Simulation summary

Within r2SCAN+D3(BJ)-ATM, C9H7N5 in P-1 is found to have an atomic volume of 10.1 Å³/atom. In the lab, it shows a volume of 10.68 Å³/atom (293 K, diffraction). Within DFT (PBEsol), CsNa2P in R3m is found to have an atomic volume of 33.9 Å³/atom. Within r2SCAN+D3(BJ), HgB2C8N8 in P-3m1 (at 1.5 GPa) is found to have an atomic volume of 15.3 Å³/atom. Within DFT (r2SCAN), TaWCo6 in I4mm is found to have an atomic volume of 11.5 Å³/atom. Within hybrid DFT (HSE06), Hf3InP in Cmcm (+1.6% uniaxial strain along [010]) is found to have an atomic volume of 20.9 Å³/atom. Pb3SiSe in Imma was studied in DFT (PBEsol), where its atomic volume equals 29.6 Å³/atom. infinite-layer SrCuO2 in P4/mmm (at 8 GPa) was studied in SevenNet-l3i5 (machine-learned potential), where its atomic volume equals 12.7 Å³/atom. YUO4 in P4/mmm (+0.8% biaxial strain in the (001) plane) was studied in MACE-MPA-0 (machine-learned potential), where its atomic volume equals 13.1 Å³/atom. ordered In0.75Al0.25P0.75As0.25 in Cm ((010) biaxial strain, ε = -1.2%) was studied in DFT (r2SCAN), where its atomic volume equals 24.5 Å³/atom. CsCl-type CoSi (under uniaxial strain of +1.6% in the [001] direction) was studied in DFT (PBEsol), where its atomic volume equals 10.4 Å³/atom. Within DFT (r2SCAN), Ni5GaP in P4/mmm (+1.6% biaxial strain in the (100) plane) is found to have an atomic volume of 11.4 Å³/atom. ordered Cd0.2Zn0.8O in Immm (under uniaxial strain of +3% in the [010] direction) was studied in DFT (PBEsol), where its atomic volume equals 10.6 Å³/atom. Ti2NiZn5 in I4/mmm ((110) biaxial strain, ε = -0.5%) was studied in PET-OMat-S (machine-learned potential), where its atomic volume equals 14.3 Å³/atom. Within rev-vdW-DF2, PdSnSe4 in P21/c (remark: doubtful: it relaxed to a cell whose proportions differ from the given one's by over 8%) is found to have an atomic volume of 24.7 Å³/atom. Within rev-vdW-DF2, ordered W0.5Mo0.5STe in R3m is found to have an atomic volume of 21.5 Å³/atom. Within DFT (PBEsol), TbPtC2 in Amm2 (under uniaxial strain of -2% in the [100] direction) is found to have an atomic volume of 13.3 Å³/atom. Within DFT (PBEsol), GaAl4N5 in I-4 (+3% uniaxial strain along [110]) is found to have an atomic volume of 10.8 Å³/atom. TiSn2O6 in P312 was studied in MACE-MPA-0 (machine-learned potential), where its atomic volume equals 11.7 Å³/atom. Within SevenNet-l3i5 (machine-learned potential), ordered Ga0.625Al0.375As in R3m (ordering with R3m symmetry, 12% of pairs unlike) is found to have an atomic volume of 23.7 Å³/atom. Sr2FeCrSe6 in Fm-3m (at 2 GPa) was studied in MACE-MPA-0 (machine-learned potential), where its atomic volume equals 23.0 Å³/atom. Within r2SCAN+D3(BJ), SrAs4O6Br2 in I4/mmm is found to have an atomic volume of 15.5 Å³/atom. In2Al5As4P3 in R3m (at 2 GPa) was studied in DFT (PBEsol), where its atomic volume equals 22.6 Å³/atom. ZnTe in P6422 was studied in DFT (PBEsol), where its atomic volume equals 25.1 Å³/atom. In the lab, ZnTe (F-43m) shows a volume of 28.08 Å³/atom (diffraction). Within PET-OMat-S (machine-learned potential), RuCoSi4 in R-3m (at 20 GPa) is found to have an atomic volume of 12.7 Å³/atom. Nb3HfO8 in Pmmm was studied in DFT (r2SCAN), where its atomic volume equals 12.0 Å³/atom. Within SevenNet-0 (machine-learned potential), ScTiRu6B in P42/mmc is found to have an atomic volume of 14.4 Å³/atom. YPd2Al in P63/mmc ((0001) biaxial strain, ε = +2%) was studied in DFT (r2SCAN), where its atomic volume equals 19.1 Å³/atom. Sr2Ni2GeSi in P4mm was studied in DFT (PBEsol), where its atomic volume equals 22.8 Å³/atom. PbAg2GeO4 in I222 was studied in DFT (r2SCAN), where its atomic volume equals 14.8 Å³/atom. Cd5HgS3Te3 in Cm ((001) biaxial strain, ε = +0.8%) was studied in PET-MAD-S 1.6 (machine-learned potential), where its atomic volume equals 30.3 Å³/atom. Within rVV10, C12H7NO3 in P-1 (at 2 GPa) is found to have an atomic volume of 8.8 Å³/atom. Measurements on C12H7NO3 (P-1) at ambient pressure find a volume of 10.20 Å³/atom (293 K, diffraction). Within DFT (r2SCAN), Sc3In3WO12 in R3 is found to have an atomic volume of 11.9 Å³/atom.